Task: estimate the PBE+D4 result for ordered In₀.₂₅Al₀.₇₅Sb₀.₅As₀.₅ (space group #38).
Answer: electron effective mass 0.08 m_0

Task: estimate the AM05 result for Hf₂Nb₂MoC₅ (space group #166) (remark: doubtful: it includes the strain energy of another functional's geometry).
Answer: E_form -0.6 eV/atom

Task: estimate the PET-OMat-S (machine-learned potential) result for TiCo4Ni3Si4 (space group Pm).
Answer: lowest optical phonon frequency at Γ (imaginary shown as negative) 84.96 cm⁻¹

Task: estimate the DFT-LDA result for GeScSbTe₄ (space group #119).
Answer: E_form -0.4 eV/atom

Task: estimate the DFT-LDA result for CrNiCl₃Br₃ (space group #146).
Answer: DOS near EF (about ±0.2 eV) 0.793 states/eV per atom, degree of spin polarisation around EF -58.84 % and largest local spin magnetic moment μ_spin 2.479 μ_B

Task: estimate the PET-OMat-S (machine-learned potential) result for ordered GaP₀.₅Sb₀.₅ (space group #115).
Answer: B0 56 GPa

Task: estimate the DFT (PBE) result for Ta₂NbSi₆ (space group #21) (-0.8% biaxial strain in the (100) plane).
Answer: atomic volume 15 Å^3/atom

Task: estimate the PBE+U result for Li₂FeAlO₄ (space group #7).
Answer: theoretical band gap on the k-point mesh, which may exceed the true gap (0 if below 0.1 eV) 3.08 eV

Task: estimate the optB88-vdW result for VMo2S3Se3 (space group P3m1) (on the lattice of NbMo2S3Se3).
Answer: magnetic moment per atom 0.1 μB per atom

Q: What does DFT (PBEsol) give for Na₂Nb₄O₁₁ (space group #12) (remark: without LO-TO splitting)?
A: The ω_max(Γ) is 942 cm⁻¹.

Q: What does PET-OMat-S (machine-learned potential) give for ordered NiSi₀.₂₅Ge₀.₇₅ (space group #31) (+1.5% uniaxial strain along [001])?
A: The strain energy per atom is 0.885 meV per atom and the σ (uniaxial, tension positive) is 1.424 GPa.

Task: estimate the MACE-MPA-0 (machine-learned potential) result for AgGaSe₂ (space group #156).
Answer: atomic volume 27 Å^3/atom
When AgGaSe2 (I-42d) is measured, the volume is 24.42 Å³/atom (diffraction).

Q: What does rigid-ion Morse (force field) give for tetragonal BaTiO₃ (-2.4% uniaxial strain along [110]) (remark: doubtful)?
A: The strain energy per atom is 5.678 meV per atom and the σ (uniaxial, tension positive) is -6.023 GPa.

Q: What does SCAN give for an atomically thin sheet of MoS₂ (+1.5% uniaxial strain in its plane, at right angles to a shortest lattice vector)?
A: The theoretical lowest direct bandgap is 1.705 eV.

Q: What does DFT (PBE) give for 8H-SiC (space group P63mc) (+1.5% biaxial strain in the (0001) plane)?
A: The theoretical Eg is 1.7 eV.
Measurements on unstrained SiC (8-layer polytype, P63mc) find a band gap of 2.8 eV (optical).

Task: estimate the rSCAN result for Cu₂SbBr (space group #156).
Answer: DOS near EF (about ±0.4 eV) 0.397 states/eV per atom

Task: estimate the HSE06@PBE result for Ba2LaAg5S6 (space group C2/m) (+2.4% biaxial strain in the (001) plane).
Answer: theoretical lowest direct bandgap 2.635 eV

Task: estimate the vdW-DF result for Ti₃NbCo₈ (space group #160) (remark: doubtful: it includes the strain energy of another functional's geometry).
Answer: E_form -0.2 eV/atom

Task: estimate the optB88-vdW result for ordered WS₁.₅Te₀.₅ (space group #156) (remark: doubtful: it includes the strain energy of another functional's geometry).
Answer: E_form -0.7 eV/atom

Task: estimate the DFT (PBEsol) result for B₆N₅As (space group #8).
Answer: B0 296 GPa

Task: estimate the DFT (r2SCAN) result for Al₂PN (space group #115).
Answer: GH 71.49 GPa, VRH-averaged elastic modulus E 181.2 GPa, elastic stiffness constant C11 225.8 GPa, elastic stiffness constant C12 68.18 GPa, elastic stiffness constant C13 101.3 GPa and elastic stiffness constant C33 176.3 GPa

Q: What does DFT (PBE) give for Al₂CoCu (space group #123) (+2.4% uniaxial strain along [110])?
A: The theoretical Eg is 0.0 eV.

Task: estimate the hybrid DFT (HSE06) result for GaYBN₃ (space group #156).
Answer: theoretical lowest direct bandgap 2.256 eV

Q: What does TPSS give for an atomically thin sheet of MoO₃?
A: The ionization energy is 8.5 eV.

Task: estimate the DFT (PBE) result for Mn₃Co₃Ga₂ (space group #166) (remark: doubtful).
Answer: atomic volume 12 Å^3/atom

Task: estimate the WC result for GdInN2 (space group R-3m) (+3% biaxial strain in the (0001) plane, other dimensions held).
Answer: magnetic moment per atom 1.8 μB per atom

Task: estimate the DFT (PBE) result for La₂NiSnO₆ (space group #225) (at 10 GPa).
Answer: atomic volume 12 Å^3/atom

Q: What does DFT (PBEsol) give for TaMo (space group R-3m) (+1.5% biaxial strain in the (0001) plane)?
A: The atomic volume is 17 Å^3/atom.

Q: What does WC give for ordered Ir₂Ge₀.₇₅Si₀.₂₅ (space group #25)?
A: The theoretical Eg is 0.0 eV.

Task: estimate the rigid-ion Morse (force field) result for Ca2SnO4 (space group Pbam) (-1.5% uniaxial strain along [001], other dimensions held).
Answer: lowest optical phonon frequency at Γ (imaginary shown as negative) 95.06 cm⁻¹

Q: What does TPSS give for Ti₂VC₃ (space group #71) (+1% biaxial strain in the (100) plane)?
A: The DOS near EF (about ±0.2 eV) is 0.329 states/eV per atom.

Q: What does RPBE give for Cs₃LuBr₆ (space group #225) (at 1.5 GPa)?
A: The electron effective mass is 0.36 m_0.